First-principles data

We ran PBE0 on HfAu2 (I4/mmm, no. 139) and found that its total magnetic moment per atom is 0.0 μ_B/atom.
When rock salt europium(II) selenide is calculated with vdW-DF3-opt2, the m_spin(Eu) is 6.75 Bohr magnetons. In experiments on EuSe (Fm-3m), the ordered moment is 6.96 μB (NaCl type, for Eu, extrapolated to 0 K).
When calcium fluoride (Fm-3m, no. 225) is calculated with r2SCAN meta-GGA, the incompressibility is 90 GPa. In the lab, it shows a bulk modulus of 86 GPa (fluorite, equation of state).
We ran r2SCAN meta-GGA on ruthenium metal and found that its incompressibility is 341 GPa. As measured, it has a bulk modulus of 320.8 GPa (300 K).
We ran RPBE on Sn4As3 (R-3m, no. 166) (remark: the same as without the splitting, since it is a metal in RPBE) and found that its ω_max(Γ) with LO-TO splitting is 159 1/cm.
When wolframite-type magnesium molybdate is calculated with r2SCAN meta-GGA, the clamped-ion dielectric permittivity ε(∞) is 4.45.
We ran r²SCAN0 on osmium digermanide (C2/m, no. 12) and found that its a is 8.927 Å, its cell length b is 3.074 Å, its c is 7.665 Å and its angle between the a and c axes is 119.19 °.
We ran r²SCAN-L on chalcopyrite silver gallium telluride and found that its V/N is 31 Å³ per atom. When it is measured, the volume is 29.51 Å³/atom (diffraction).
We ran revPBE on Ni3Sn4 (C2/m, no. 12) and found that its G (polycrystalline average) is 44.9 GPa, its polycrystalline elastic modulus E is 116 GPa, its isotropic Poisson ratio ν is 0.291, its elastic stiffness constant C11 is 164 GPa, its elastic stiffness constant C12 is 59.7 GPa and its elastic stiffness constant C13 is 56.4 GPa. Experimentally, it has a shear modulus of 45 GPa, a Young's modulus of 133.3 GPa (298 K) and a Poisson's ratio of 0.33 (monoclinic).
We ran revPBE on zircon-type yttrium orthovanadate (remark: of the electrons alone, at long wavelengths) and found that its refractive index is 2.04 and its optical anisotropy Δn is 0.213. Experiment gives YVO4 (I41/amd) a refractive index of 1.97 (at 800 nm) and a size of the birefringence of 0.23 (tetragonal, single crystal, at 589 nm).
We ran revTPSS on Zr5Ge3 (P63/mcm) and found that its a is 8.031 Å and its c is 5.570 Å. In the lab, Zr5Ge3 (P63/mcm) shows a = 8.01 Å (D8_8).
When rutile-type ferrous fluoride is calculated with HSE06 hybrid DFT (remark: in its own antiferromagnetic order), the total magnetic moment per atom is 0.0 μ_B/atom. When FeF2 (amorphous) is measured, the saturation moment per atom is 1.3 μB (film, approximate; saturated at high field, below 21 K, magnetization).
When CdI2-type cobalt iodide is calculated with r²SCAN+rVV10, the E_coh is 2.88 eV atom⁻¹. In the lab, it shows a cohesive energy of 2.52 eV per atom (heats of formation).
When spinel manganese thiochromite (Fd-3m, no. 227) is calculated with PBE+U, the longitudinal velocity of sound is 5.87 km s⁻¹, the transverse sound velocity is 3.00 km s⁻¹ and the T_Debye is 370 K.
We ran CAM-B3LYP on Ba2GaSe4 (P21/c, no. 14) (geometry optimized at the r²SCAN+rVV10 level) and found that its calculated E_gap is 4.7 eV. Experimentally, it has a band gap of 1.63 eV (UV/vis/NIR diffuse reflectance).
We ran rVV10, Reuss's bound, as under hydrostatic pressure on CuSe3Br (Pmna, no. 53) and found that its incompressibility is 19 GPa.
When beryllium telluride (F-43m, no. 216) is calculated with B3LYP, the a is 5.707 Å. In the lab, it shows a = 5.627 Å (B3).
We ran r²SCAN0 on dithallium tritelluride (Cc, no. 9) and found that its formation energy is -0.2 eV atom⁻¹. Experimentally, Tl2Te3 (C2/c) has a formation enthalpy of -90.2 kJ/mol (at 298 K, by electromotive force measurements).
When hcp Zn (P63/mmc) is calculated with SCAN (remark: without LO-TO splitting), the highest phonon wavenumber at q = 0 (without LO–TO splitting) is 133 1/cm. Experimentally, Zn (P63/mmc) has a highest zone-centre phonon of 4.57 THz (hcp, 80 K, Γ3+ mode).
When cubic SrTiO3 (Pm-3m) is calculated with DFT (PBE), the calculated E_gap is 1.8 eV. In experiments on SrTiO3 (Pm-3m), the band gap is 3.26 eV (an indirect gap, at a low temperature, by optical absorption, on a single crystal).
We ran r2SCAN meta-GGA on orthorhombic indium vanadate and found that its E_coh is 5.35 eV atom⁻¹.
We ran B3LYP on Pb3(B3O7)(NO3) (Pnma) (on the r2SCAN structure) and found that its calculated Eg^dir is 4.87 eV.
We ran mTASK on Hg3AsS4Br (P63mc, no. 186) (single point on the r2SCAN geometry) and found that its calculated E_gap is 2.6 eV. Measurements on Hg3AsS4Br (P63mc) find a band gap of 2.43 eV (optical absorption).
When berthierite (FeSb2S4) is calculated with r²SCANh, the formation energy is -0.4 eV atom⁻¹. Experiment gives FeSb2S4 (Pnma) a formation enthalpy of -0.3793 eV/atom (298.15 K, critical compilation of equilibrium and calorimetric data).